Computed values

Compound, Symmetry, System, Method, Remark, Result, expt.
Ti5VC3N3, Pm, "neutral N vacancy defect (Va_N) (next to 5 Ti and 1 V), 24-site supercell, all Δμ = 0 relative to the elemental phases", DFT (PBEsol), -, formation energy 2.44 eV, -
GaAl2N3, I-4m2, "(100) face, film 4.7 angstroms in thickness", HISS, -, calculated band gap 3.35 eV, "GaAl2N3 (alloy, P63mc): band gap = 4.87 eV (film, optical transmittance and reflectance)"
Mo4As3P, Pm, -, optPBE-vdW, -, formation energy -0.26 eV/atom, -
B1 potassium bromide, -, "(001) face, film 19.7 angstroms in thickness", HSE06 hybrid DFT, -, mean distance to the nearest neighbour 3.319 Å; distance between the film's outermost nuclei 16.70 Å; shortest distance between two atoms 3.291 Å, -
Ga4Al2P3As3, Pm, "neutral Ga on the Al site (GaAl) (site 2 of 2), 24-site supercell, all Δμ = 0 relative to the elemental phases", DFT-LDA, doubtful: it includes the strain energy of another functional's geometry, formation energy 0.40 eV, -
TiNbNi2Zn2, -, "(10-10) slab, approximately 15 Å thick, with Pt on the outermost Ni sites", DFT (PBEsol), -, density of states within about 0.2 eV of the Fermi level 0.705 states/eV per atom, -
Ta5Mo4Co, -, "(110) slab, approximately 9 Å thick, with Ru on the outermost Co sites", DFT (PBEsol), -, work function 4.75 eV, -
TaW3Mo4, Immm, -, HSE06 hybrid DFT, -, calculated band gap 0.00 eV, -